r²SCAN predicts that Si-site Sb in chalcopyrite MgSiAs$_{2}$ (I-42d, tetragonal) (substituted fraction x = 1/16) has a theoretical max. energy gap near E$_{F}$ of 1.273 eV and a theoretical energy of the lowest unoccupied state relative to the highest occupied state of 0.000 eV. Experimentally, undoped MgSiAs2 (I-42d) has a band gap of 1.83 eV.
r2SCAN+D4 gives a neutral Ga vacancy (site 5 of 7) in Ga7P3As4 (R3m) (42-atom cell) (remark: doubtful: the moment doesn't fit the electron count, so bands are partly filled on this k-mesh) a theoretical max. energy gap near E$_{F}$ of 0.678 eV and a theoretical energy of the lowest unoccupied state relative to the highest occupied state of 0.000 eV.
vdW-DF-cx predicts that chalcopyrite ZnGeP$_{2}$ has a theoretical max. energy gap near E$_{F}$ of 1.161 eV and a theoretical energy of the lowest unoccupied state relative to the highest occupied state of 1.161 eV. Measurements on it find a band gap of 2.0 eV (single crystal, absorption edge and electroreflectance).
HSE predicts that Zn$_{2}$PN$_{3}$ (Cmc2$_{1}$, orthorhombic) has a theoretical max. energy gap near E$_{F}$ of 4.149 eV and a theoretical energy of the lowest unoccupied state relative to the highest occupied state of 4.149 eV. Measurements on it find a band gap of 3.8 eV (powder, 295 K, diffuse reflectance).
TASK gives HSbS$_{2}$ (P-1, triclinic) a theoretical max. energy gap near E$_{F}$ of 1.972 eV and a theoretical energy of the lowest unoccupied state relative to the highest occupied state of 1.972 eV.
DD-RSH-CAM predicts that neutral interstitial H in LiH$_{2}$SeI (Pmma, orthorhombic) (40-atom supercell) (remark: doubtful) has a theoretical max. energy gap near E$_{F}$ of 3.073 eV.
HSE predicts that Al$_{2}$CuLiSe$_{4}$ (I-4, tetragonal) has a theoretical max. energy gap near E$_{F}$ of 3.019 eV and a theoretical energy of the lowest unoccupied state relative to the highest occupied state of 3.019 eV.
DD-r2SCANH predicts that Ga$_{2}$SrB$_{2}$O$_{7}$ (Cmcm, orthorhombic) has a theoretical max. energy gap near E$_{F}$ of 7.917 eV and a theoretical energy of the lowest unoccupied state relative to the highest occupied state of 7.917 eV.
HSE predicts that FeRuP$_{4}$ (P2/m, monoclinic) has a theoretical max. energy gap near E$_{F}$ of 1.167 eV and a theoretical energy of the lowest unoccupied state relative to the highest occupied state of 1.167 eV.
GFN1-xTB (tight binding) predicts that a neutral B-on-P antisite (site 2 of 6) in GaB5P6 (Cm) (24-atom cell) has a theoretical max. energy gap near E$_{F}$ of 0.843 eV and a theoretical energy of the lowest unoccupied state relative to the highest occupied state of 0.000 eV.
HSE gives Mg-site Bi (6-fold site) in ordered inverse spinel TiMg$_{2}$O$_{4}$ (substituted fraction x = 1/8) (remark: doubtful) a theoretical max. energy gap near E$_{F}$ of 1.687 eV.
HSE predicts that a neutral Br-on-Cl antisite in Cs$_{4}$HClBr$_{2}$ (P2/m, monoclinic) (32-atom supercell) has a theoretical max. energy gap near E$_{F}$ of 4.190 eV and a theoretical energy of the lowest unoccupied state relative to the highest occupied state of 4.190 eV.
DSH gives Cl-site O (site 3 of 3) in AtCl$_{3}$ (Cmc2$_{1}$, orthorhombic) (substituted fraction x = 1/24) (remark: doubtful) a theoretical max. energy gap near E$_{F}$ of 2.522 eV.
GGA-PBEsol predicts that Hf-site Te in OII-HfO$_{2}$ (substituted fraction x = 1/8) has a theoretical max. energy gap near E$_{F}$ of 2.885 eV and a theoretical energy of the lowest unoccupied state relative to the highest occupied state of 2.885 eV. In the lab, undoped HfO2 (phase not stated) shows a band gap of 5.6 eV.
GGA-PBEsol predicts that Se-site I (next to 1 Ba, 3 Sn and 2 Sr) in ordered Ba$_{0.5}$Sr$_{0.5}$SnSe$_{2}$ (P2/m, monoclinic) (substituted fraction x = 1/16) has a theoretical max. energy gap near E$_{F}$ of 0.896 eV and a theoretical energy of the lowest unoccupied state relative to the highest occupied state of 0.000 eV.
r²SCAN predicts that Se substituting for O (2-fold site) in Ca2Sb2O7 (Imma) (1 in 28) has a theoretical max. energy gap near E$_{F}$ of 1.974 eV and a theoretical energy of the lowest unoccupied state relative to the highest occupied state of 1.974 eV. When undoped Ca2Sb2O7 (Imma) is measured, the band gap is 3.6 eV (powder).